First-principles data

HSE gives Nb2Re7 (P-3m1) a calculated bandgap energy of 0.00 eV.

DD-RSH-CAM gives HgBrI (Cmc2_1) (under 1 GPa) a calculated bandgap energy of 3.63 eV. In experiments on HgBrI (alloy, Cmc21) at ambient pressure, the band gap is 2.7 eV (approximate absorption edge from UV-vis diffuse reflectance).